Computed values

Pb3STe2 (space group #139), +1.6% (001) biaxial strain | HSE03 | calculated VBM–CBM gap 0.74 eV
ZrTaCN (space group #123), +0.8% strain applied along the [001] axis | r2SCAN meta-GGA | calculated VBM–CBM gap 0.00 eV
rock-salt PbSe (space group Fm-3m) | DFT (PBEsol) | calculated VBM–CBM gap 0.17 eV [expt.: band gap 0.26 eV (295 K, optical absorption edge)]
Ag2H6SeSO10 (space group #1) | rev-vdW-DF2 | calculated VBM–CBM gap 1.56 eV